Simulation summary

alpha-trisilicon tetranitride
functional: GFN1-xTB (tight binding)
mh* (harmonic average over directions): 2.411 m_e

trigonal Al₂O₆SnZn [P3̄m1]
functional: optB88-vdW
remark: doubtful: it includes the strain energy of another functional's geometry
heat of formation: -2.4 eV per atom

rhombohedral In₂Pd [R3m]
functional: PBE
V/N: 21 A^3/atom

monoclinic CuMg₅O₆ [P2/m]
functional: RPBE
magnetic moment per atom: 0.1 Bohr magnetons per atom

tetragonal calcium titanium trioxide perovskite, on the lattice of SrTiO3
functional: LDA
mean NN distance: 2.054 Å
mean distance d_avg of the 12 nearest atoms from the Ca site: 2.740 Å

monoclinic AgAu₂Pt₃ [C2], +1.6% biaxial strain in the (001) plane, other dimensions held
functional: r²SCAN
mean NN distance: 2.806 Å
shortest bond length from Ag to its first coordination sphere: 2.840 Å
distance from Ag to its farthest first-shell neighbor: 2.966 Å

high quartz (silicon(IV) oxide), +1.5% shear strain between [1-100] and [11-20]
functional: rigid-ion Morse (force field)
strain energy per atom: 0.563 meV per atom
stress in shear: 0.866 GPa

Li4Fe3NiO8 [R-3m], -3.6% biaxial strain in the (0001) plane
functional: revTPSS
magnetic moment per atom: 0.3 Bohr magnetons per atom

LaAgTa2O7 [I-4m2]
functional: HSE06
computed direct gap Eg,dir: 2.644 eV

LiLaAg2 [P4/mmm]
functional: PW91
remark: without LO-TO splitting
highest phonon wavenumber at q = 0 (without LO–TO splitting): 218 cm⁻¹

LaSi2TaO8 [I-4m2]
functional: PBEsol
heat of formation: -2.9 eV per atom

HfZr2TiO8 [Pm], +1% uniaxial strain along [001]
functional: LDA
mh* (harmonic average over directions): 2.529 m_e
strain energy per atom: 0.191 meV per atom
stress along the uniaxial loading direction (positive for tension): 0.398 GPa

Pb2SbBr [P3m1]
functional: PBEsol
V/N: 39 A^3/atom

gallium mononitride, +3.6% biaxial strain in the (0001) plane
functional: PBEsol
V/N: 12 A^3/atom
expt.: unstrained GaN (P63mc): volume 11.52 Å³/atom (diffraction)

monoclinic Mn₃NiTe₄ [C2/m]
functional: optB88-vdW
computed band gap Eg: 0.0 eV

LaCuO3 [Pm-3m], started as P4/mmm
functional: r²SCAN
V/N: 11 A^3/atom
expt.: LaCuO3 (P4/mmm): volume 11.59 Å³/atom (diffraction)

orthorhombic ordered RbCl₀.₆Br₀.₄ [Immm]
functional: PBEsol
ρ: 3.108 g/cm³
mean NN distance: 3.291 Å
a-axis lattice constant: 4.701 Å
length of lattice vector b: 6.680 Å
c lattice constant: 23.60 Å
mean distance d_avg of the 6 nearest atoms from the Rb site: 3.335 Å

PtTiSi2 [Pmn21]
functional: AM05
V/N: 15 A^3/atom

trigonal AlIn₂N₃ [P3̄m1]
functional: PBE
computed band gap Eg: 1.0 eV

tetragonal ordered Hf₀.₅Zr₀.₅O₂ [I4₁/a]
functional: PBE
remark: doubtful
mh* (harmonic average over directions): 1.298 m_e

tetragonal CdSe₂Sn [P4/mmm]
functional: PBEsol
heat of formation: -0.4 eV per atom

trigonal FeMn₂SSe₂ [P3m1]
functional: PBEsol
V/N: 16 A^3/atom

tetragonal BaO₆SrW₂ [P4/mmm], on the lattice of BaSrV2O6
functional: PBEsol
mean NN distance: 2.084 Å
mean distance d_avg of the 6 nearest atoms from the W site: 1.933 Å

trigonal CdN₂Si [P3m1], at 3 GPa
functional: PBEsol
V/N: 12 A^3/atom

SnGeS2 [Pmn21], on the lattice of SnGeSe2
functional: rev-vdW-DF2
mean NN distance: 2.542 Å
mean distance d_avg of the 3 nearest atoms from the S site: 2.601 Å

Sr2HfTaO6 [I4/m]
functional: LDA
remark: doubtful: it includes the strain energy of another functional's geometry
heat of formation: -3.5 eV per atom

monoclinic Ag₃Co₂Ru [P2/m]
functional: PBEsol
mean distance d_avg of the 12 nearest atoms from the Ru site: 2.680 Å

orthorhombic ordered Hf₀.₇₅Zr₀.₂₅O₂ [Pmm2], at 6 GPa
functional: MACE-MPA-0+D3(BJ) (machine-learned potential)
V/N: 11 A^3/atom

K2WCl6 [Fm-3m], +0.5% biaxial strain in the (001) plane
functional: PBE
V/N: 28 A^3/atom

hexagonal K₆Se₄Zn [P6₃mc], at 0.5 GPa
functional: PBE
V/N: 33 A^3/atom

monoclinic HfO₈Si₂Sn [P2], +2% biaxial strain in the (010) plane, other dimensions held
functional: r²SCAN
remark: doubtful
mh* (harmonic average over directions): 2.636 m_e

KCrF3 [I4/mcm]
functional: PBE
largest on-site spin moment: 3.763 Bohr magnetons
expt.: KCrF3 (C2/m): ordered moment 3.34 μB (for Cr, at 10 K, by neutron diffraction, on a polycrystal)